DFT results

* orthorhombic IrYSi [Pnma]: PBE volumetric mass density 9.47 g cm⁻³, E_hull (compound itself excluded from the hull) -45 meV/atom, atomization energy per atom 6.43 eV/atom, electronic density of states at the Fermi level N(EF) 0.38 per eV per atom
* cubic CrF₂ [Im3̄m]: r2SCAN+U cell volume per atom 26 A^3/atom; vs expt.: CrF2 (P21/c): volume = 12.96 Å³/atom (diffraction)
* orthorhombic Zn₃Gd [Pnma]: PBE cell volume per atom 19 A^3/atom
* tetragonal VNbO₄ [I4₁md]: r2SCAN+U largest atomic magnetic moment 1.52 μB, magnetisation μ0M 0.35 T, energy by which FM order is favored over the best competing order 6 meV per magnetic atom
* orthorhombic Ni₃Na₂Se₄ [Fddd]: r2SCAN+rVV10 cell volume per atom 20 A^3/atom
* monoclinic PtSrRb₂O₄ [P2/c]: r2SCAN volumetric mass density 6.58 g cm⁻³, atomization energy per atom 4.10 eV/atom
* monoclinic MoLiF₄ [P2/m]: r2SCAN+U volumetric mass density 4.05 g cm⁻³
* cubic AcBiBa₂O₆ [F4̄3m]: r2SCAN volumetric mass density 7.37 g cm⁻³, atomization energy per atom 4.92 eV/atom